layered hexagonal AlN, (0001) facet, film thickness 12.6 Å
functional: HSE06@PBE
electron affinity (EA): 1.7 eV
expt.: AlN (phase not stated): electron affinity = 1.9 eV (clean surface, approximate)

Pt3S2Se4 (C2/m, No. 12), (010) facet, film thickness 3.7 Å
functional: PBEsol
specific surface energy: 0.7 J/m^2

GeSiO4 (P21/c), (001) surface, 9.4 Å film
functional: SevenNet-l3i5 (machine-learned potential)
specific surface energy: 1.5 J/m^2

Ge2TeSe (R3m, No. 160), Te-site I (I_{Te}) (site 2 of 2), substituted fraction x = 1/8
functional: PBEsol
ΔE_sub: 0.4 eV

Sn5Li2 (P4/mbm, No. 127), (100) facet, film thickness 10.2 Å
functional: PBEsol
specific surface energy: 0.6 J/m^2

alpha-AgF2, nanosheet, 1L
functional: PBEsol+D3(BJ)
remark: doubtful: it includes the strain energy of another functional's geometry
enthalpy of formation: -0.9 eV per atom

Ag4AlGa3O8 (R-3m)
functional: SevenNet-l3i5 (machine-learned potential)
K0: 142 GPa

InGaN2 (R-3m, No. 166), In-site Mg (Mg_{In}), substituted fraction x = 1/7
functional: LDA
remark: doubtful: it includes the strain energy of another functional's geometry
ΔE_sub: -1.7 eV

MgZnO2 (P3m1), (11-20) surface, 4.9 Å film
functional: PBE
specific surface energy: 1.1 J/m^2

Hg6SSe2Te3 (P3m1), neutral Hg-on-Se antisite (site 2 of 2), 36-atom cell
functional: r2SCAN
calculated E_gap (HOMO-LUMO): 0.000 eV

wurtzite BAs, -2% biaxial strain in the (0001) plane
functional: PBE
a: 3.321 Å
unit cell dimension c: 5.623 Å

calcite-type AlBO3
functional: r2SCAN
a: 4.465 Å
unit cell dimension c: 13.73 Å
expt.: a = 4.464, c = 13.745 Å (X-ray diffraction at ambient conditions)

body-centered cubic Au, Cu at a substitutional site (Cu_{Au}), substituted fraction x = 1/32
functional: PBE
density of states within about 0.4 eV of the Fermi energy: 0.240 states/eV per atom

InSbSTe2 (R3m)
functional: PBE+D3(BJ)
a: 4.192 Å
unit cell dimension c: 27.66 Å

CoFe, (11-20) film, about 9 Å thick, with Ti for the outermost Fe
functional: r2SCAN+rVV10
remark: doubtful: the cells may differ in a second way, such as a distortion that only some of them made, so their differences needn't come from the stated change
density of states within about 0.2 eV of the Fermi energy: 0.744 states/eV per atom
spin polarization P close to the Fermi level: -47.68 %
maximum atom-resolved spin moment: 2.951 Bohr magnetons

ZrHfO4 (P-4m2, No. 115), neutral missing Hf atom (v_{Hf}), 24 atoms per supercell
functional: HSE06
remark: doubtful
calculated largest energy gap near the Fermi level: 2.278 eV